Calculated properties

Q: What does DFT (LDA) give for Sn4N (Cmce) (remark: doubtful: it includes the strain energy of another functional's geometry)?
A: The energy of formation is 0.1 eV/atom.

Q: What does PET-OMat-S (machine-learned potential) give for MgMn2HgSTe3 (Pm) (remark: not the ground state)?
A: The energy of formation is -0.4 eV/atom.

Task: estimate the DFT (LDA) result for C$_{10}$H$_{34}$N$_4$Na$_2$O$_{22}$P$_4$ (P$\bar{1}$) (remark: doubtful: it includes the strain energy of another functional's geometry).
Answer: energy of formation -1.1 eV/atom

Q: What does DFT-r2SCAN give for FeIn3 (P42/mnm)?
A: The energy of formation is 0.1 eV/atom.

Task: estimate the PET-MAD-S 1.6 (machine-learned potential) result for CdIr2Ga2 (P4/mbm).
Answer: energy of formation -0.3 eV/atom

Q: What does DFT-PBEsol give for EuHgPb (P63mc)?
A: The energy of formation is -0.5 eV/atom.

Task: estimate the DFT-PBEsol result for yttrium titanium tantalate (P$\bar{3}$1c).
Answer: energy of formation -3.3 eV/atom

Q: What does DFT (LDA) give for Al1 Co2 Mo2 (Immm)?
A: The energy of formation is 0.0 eV/atom.

Q: What does DFT-HSE06 give for B2 Ga1 O6 Y1 (R$\bar{3}$)?
A: The energy of formation is -2.8 eV/atom.

Q: What does N12 give for Pb1 Se4 Sn2 Zn1 (P2/m) (remark: doubtful: it includes the strain energy of another functional's geometry)?
A: The energy of formation is -0.3 eV/atom.

Task: estimate the rev-vdW-DF2 result for Cu1 Ge1 O5 Sc2 (P3m1).
Answer: energy of formation -2.3 eV/atom

Q: What does OFR2 give for Cr1 Rh5 V2 (Cm) (remark: doubtful: it includes the strain energy of another functional's geometry)?
A: The energy of formation is -0.3 eV/atom.

Q: What does rMS-RPBEl give for As1 Au4 Bi2 P1 Sr4 (P3m1) (remark: doubtful: it includes the strain energy of another functional's geometry)?
A: The energy of formation is -0.8 eV/atom.

Task: estimate the DFT-r2SCAN result for Ca3LaS4 (Cmmm).
Answer: energy of formation -2.4 eV/atom

Q: What does MACE-MPA-0 (machine-learned potential) give for SbBi3 (Im-3m)?
A: The energy of formation is 0.0 eV/atom.

Q: What does DFT-PBEsol give for C1 In1 Sc2 Y1 (P4/mmm)?
A: The energy of formation is -0.7 eV/atom.

Task: estimate the DFT-HSE06 result for C3 Y2 Zr1 (P$\bar{3}$m1) (remark: doubtful: it includes the strain energy of another functional's geometry).
Answer: energy of formation -0.3 eV/atom

Q: What does DFT-PBEsol give for Co8 Nb3 Pt1 (P3m1)?
A: The energy of formation is -0.3 eV/atom.

Q: What does optPBE-vdW give for Cu1 Ni1 P2 Sr1 (F222) (F222 atomic arrangement) (remark: doubtful: it includes the strain energy of another functional's geometry)?
A: The energy of formation is -0.7 eV/atom.

Task: estimate the DFT-PBEsol result for Ag2 F8 Mg1 (I422).
Answer: energy of formation -1.7 eV/atom

Task: estimate the rev-vdW-DF2 result for B2 NiGa (Pm$\bar{3}$m).
Answer: energy of formation -0.4 eV/atom
Experimentally, it has a formation enthalpy of -89.7 kJ/mol (give or take 0.02, by high-temperature direct synthesis calorimetry).

Task: estimate the mBEEF result for Pt4 Si5 V1 (P3m1) (remark: doubtful: it includes the strain energy of another functional's geometry).
Answer: energy of formation -0.5 eV/atom

Task: estimate the DFT-r2SCAN result for Ti8Fe6CoIr (I4/mmm) (remark: doubtful).
Answer: energy of formation -0.4 eV/atom

Task: estimate the RPA@r²SCAN result for Ca1 P1 Te1 Y1 (R3m) (remark: doubtful: it includes the strain energy of another functional's geometry).
Answer: energy of formation -1.7 eV/atom

Q: What does r²SCAN+D3(BJ) give for C1 O1 Se1 (R3m)?
A: The energy of formation is -0.4 eV/atom.

Task: estimate the optPBE-vdW result for V4Pt3Co (P4/mmm) (remark: doubtful: it includes the strain energy of another functional's geometry).
Answer: energy of formation -0.3 eV/atom

Task: estimate the DFT-r2SCAN result for Au2 Cd1 Ge1 S4 (Pmn2$_1$).
Answer: energy of formation -0.3 eV/atom

Task: estimate the r²SCAN+D3(BJ) result for silicon diselenide (P2$_1$/c).
Answer: energy of formation -0.5 eV/atom
Experimentally, SiSe2 (Ibam) has a formation enthalpy of -180 kJ/mol, or -0.61 eV/atom (298 K, thermochemical tables).

Q: What does DFT-PBEsol give for Al1 Co1 Fe3 Zr1 (R3m) (remark: not the ground state)?
A: The energy of formation is -0.3 eV/atom.

Task: estimate the DFT-r2SCAN result for Cu5 In2 (Cccm).
Answer: energy of formation 0.0 eV/atom

Q: What does PET-OMAD-S (machine-learned potential) give for InBPSb (Pmmm)?
A: The energy of formation is 0.9 eV/atom.

Q: What does SevenNet-0 (machine-learned potential) give for Co3 Ge1 Hf2 (P6$_3$/mmc)?
A: The energy of formation is -0.5 eV/atom.